Calculated properties

At the LDA level, 1T-VTe2 [P-3m1] shows a total magnetic moment per atom of 0.00 μ_B/atom.
According to Stillinger-Weber (force field), the ZnCdSSe(11-20) surface [P3m1] (d_slab = 8.2 Å) has a surface energy of 0.93 J m-2.
According to PBE, Mn substituting for Ru in LaRu2Al2B [P4/mmm] (1 in 8) has a DOS within ~0.4 eV of EF of 0.474 states/eV per atom, a spin polarization near the Fermi level of -9.89 %, a net spin magnetic moment per cell of 0.647 Bohr magnetons and a largest single-site spin moment (m_max) of 0.841 Bohr magnetons.
At the MACE-MPA-0+D3(BJ) (machine-learned potential) level, Bi4SSeTe4 [C2/m] shows a bulk elastic modulus of 36 GPa.
At the r2SCAN level, Al2GaScN4 [Pm] shows a cell parameter a of 5.152 angstrom, a cell length b of 3.220 angstrom and a cell parameter along the c axis of 5.597 angstrom.
At the PBEsol level, the (100) surface of rutile (titanium dioxide) (d_slab = 4.6 Å) shows an electron affinity χ of 4.74 eV. In experiments on TiO2 (rutile, P42/mnm), the electron affinity is 3.9 eV (approximate).
According to PBEsol, Sb substituting for Co in Cu2CoSnS4 [I-42m] (1 in 4) has an energy of substitution of 1.50 eV.
According to WC, Sb_Te in Ge2STe [Pm] (25% Sb-doped) has a calculated energy of the lowest unoccupied state relative to the highest occupied state of 0.000 eV.
According to PBE+D3(BJ), a neutral Te vacancy (next to 2 Bi) in BiSb3Te6 [Cm] (30-atom cell) (remark: doubtful: the average over energy may be far from the value at the Fermi level itself, and can even change the other way) has a DOS within ~0.4 eV of EF of 0.243 states/eV per atom.
At the MACE-MPA-0 (machine-learned potential) level, Lu2Si2O7 [C2/m] shows an E_form of -3.46 eV/atom.
At the WC level, the Ni3CoB2(110) surface [Fmm2] (d_slab = 7.2 Å) (remark: doubtful: it includes the strain energy of another functional's geometry) shows a surface energy of 3.03 J m-2.
At the rSCAN level, B3 aluminum arsenide shows a calculated VBM–CBM gap of 1.84 eV. Experimentally, AlAs (F-43m) has a band gap of 2.16 eV.
At the HSEsol level, neutral Te_i in ZnHgSTe [R3m] (28 atoms per supercell) shows a calculated largest eigenvalue gap in the neighborhood of the Fermi level of 0.875 eV and a calculated energy of the lowest unoccupied state relative to the highest occupied state of 0.875 eV.
According to r2SCAN, yttrium orthoaluminate (YAlO3) [R-3c] has a calculated VBM–CBM gap of 5.68 eV.
According to GW (G₀W₀@PBE), LiNO2 [Imm2] has a calculated VBM–CBM gap of 5.55 eV.
According to PBE, neutral Ni_i in nickel (Ni) [Fm-3m] (pure-element reservoirs, 27-atom supercell) has a formation energy of 5.43 eV.